{"formula": "rock-salt KH", "xc": "PBE", "V/N [Å³ per atom]": 23.0, "observed": "volume = 23.15 Å³/atom (diffraction)"}
{"formula": "HfSSe", "sg": "P2/m", "case": "-1.5% biaxial strain in the (100) plane", "xc": "MACE-MPA-0+D3(BJ) (machine-learned potential)", "remark": "without LO-TO splitting", "ω_max(Γ) [cm⁻¹]": 313}
{"formula": "NbV4C3", "sg": "P63/mmc", "case": "at 5 GPa", "xc": "r²SCAN", "cell length a [Å]": 2.884, "c-axis length [Å]": 23.66, "D_calc [g/cc]": 6.484, "average nearest-neighbor distance [Å]": 2.125, "Nb-site bond length averaged over the 12 nearest neighbours [Å]": 2.900}
{"formula": "GdZnPO", "sg": "R-3m", "case": "-0.5% uniaxial strain along [1-100]", "xc": "PBEsol", "mean lateral strain ε_lat [%]": 0.133}
{"formula": "NbO2", "case": "free-standing 2D crystal", "xc": "PBE", "remark": "doubtful: it includes the strain energy of another functional's geometry", "formation enthalpy [eV atom⁻¹]": -2.22}
{"formula": "Eu2Sn3Ge4", "sg": "Cmce", "xc": "PBE+U", "cell length a [Å]": 6.637, "b-axis length [Å]": 15.91, "c-axis length [Å]": 8.819}
{"formula": "Si7C9", "sg": "Pmm2", "case": "at 2 GPa", "xc": "LDA", "D(E) averaged from about 0.4 eV below to about 0.4 eV above E_F [states/eV per atom]": 0.062}
{"formula": "cubic GaN", "case": "at 4.5 GPa", "xc": "PET-OMat-S (machine-learned potential)", "remark": "without LO-TO splitting", "ω_max(Γ) [cm⁻¹]": 533, "observed": "GaN (F-43m) at ambient pressure: highest zone-centre phonon = 552 cm⁻¹"}
{"formula": "rock-salt ScN", "case": "at 15 GPa", "xc": "r²SCAN", "cell length a [Å]": 4.417, "D_calc [g/cc]": 4.544, "average nearest-neighbor distance [Å]": 2.209, "d_min(N–first shell) [Å]": 2.209, "longest N–X distance (X = first-shell neighbor) [Å]": 2.209, "(V − V_0)/V_0 [%]": -6.035, "observed": "ScN (Fm-3m) at ambient pressure: a = 4.509 Å (diffraction); ScN (cubic, Fm-3m) at ambient pressure: density = 4.21 g/cm³ (theoretical density)"}
{"formula": "InAlS3", "sg": "P63/mmc", "xc": "PBE", "remark": "doubtful: it includes the strain energy of another functional's geometry", "formation enthalpy [eV atom⁻¹]": -0.72}
{"formula": "MgSiSb2", "sg": "Pna21", "xc": "PBEsol", "D_calc [g/cc]": 4.083, "average nearest-neighbor distance [Å]": 2.629, "cell length a [Å]": 7.471, "b-axis length [Å]": 8.957, "c-axis length [Å]": 7.193, "Sb-site bond length averaged over the 2 nearest neighbours [Å]": 2.585}
{"formula": "Pb3C2Ge", "sg": "I-4m2", "xc": "r²SCAN", "formation enthalpy [eV atom⁻¹]": 1.11}